With WC, we obtain for SrCu2GeSe4 (P3221) a hole effective mass (harmonic mean over directions) of 0.273 m_e. With PBEsol+D3(BJ), we obtain for Ga$_{2}$TeSe (P$\bar{6}$m2, no. 187) a calculated energy band gap of 0.22 eV. In experiments on GaTe0.5Se0.5 (alloy, monoclinic, C2/m), the band gap is 1.8 eV (nanostructure, photoluminescence). With SOGGA, we obtain for RuNiPtTi (F-43m) a lowest ω$_{opt}$(Γ) (< 0 if imaginary) of 90.07 cm^-1. With r2SCAN, we obtain for B$_{2}$PAs (I$\bar{4}$2d, no. 122) a bulk modulus of 156 GPa. With PBEsol, we obtain for TiRbPO$_{5}$ (Pna2$_{1}$, no. 33) (at 2.5 gigapascals) an a of 12.83 Å, a unit cell dimension b of 6.443 Å, a c-axis length of 10.48 Å, a crystal density of 3.746 g/cm3, an average distance from each atom to its closest neighbor of 1.753 Å and a smallest first-neighbour distance of phosphorus of 1.531 Å. As measured, TiRbPO5 (orthorhombic, Pna21) at ambient pressure has a density of 3.6 g/cm³ (single crystal). As measured, TiRbPO5 (Pna21) has a = 12.995, b = 6.518, c = 10.582 Å (diffraction, on the paper's own axes). Calculations on PbCs$_{2}$Te$_{2}$ (Ibam, no. 72) (-1.2% equibiaxial strain in (001)) with B1WC yield a calculated E$_{g}$ (direct) of 2.317 eV. Calculations on NiPd2CuSn4 (C2/m) (-2.4% uniaxial strain along [001]) with r2SCAN yield an a of 12.72 Å, a unit cell dimension b of 4.078 Å, a c-axis length of 6.867 Å, a crystal density of 8.928 g/cm3, an average distance from each atom to its closest neighbor of 2.610 Å and a smallest first-neighbour distance of palladium of 2.640 Å. Calculations on C$_{5}$H$_{5}$BrNO$_{4}$Re (P$\bar{1}$, no. 2) (at 2 gigapascals) with vdW-DF3-opt1 yield a V/N of 10.8 Å³/atom. Measurements on C5H5BrNO4Re (P-1) at ambient pressure find a volume of 12.58 Å³/atom (293 K, diffraction). With SCAN+rVV10, we obtain for Ta$_{3}$B$_{4}$ (Immm, no. 71) a density of electronic states g(E) within roughly 0.2 eV on either side of the Fermi level of 0.253 states/eV per atom. With HSE06, we obtain for RuLaSrBaO$_{6}$ (F$\bar{4}$3m, no. 216) (remark: not the ground state) a calculated energy band gap of 2.16 eV. With PET-MAD-S 1.6 (machine-learned potential), we obtain for NbK$_{2}$FrO$_{4}$ (I$\bar{4}$2m, no. 121) a bulk modulus of 35 GPa. With r2SCAN, we obtain for Ru$_{2}$MoTi$_{3}$ (P4/mmm, no. 123) an a of 3.086 Å, a c-axis length of 9.382 Å, a crystal density of 8.211 g/cm3 and an average distance from each atom to its closest neighbor of 2.675 Å.